DFT results

1. O3 P1 Rb1 (No. 160): r²SCAN formation energy per atom -2.17 eV atom⁻¹ [expt.: O3 P1 Rb1 (P21/c): formation enthalpy -1237 kJ/mol (298.15 K, National Bureau of Standards evaluation of decomposition pressures)]
2. B1 Co1 Ni1 (No. 127): r²SCAN incompressibility 273 GPa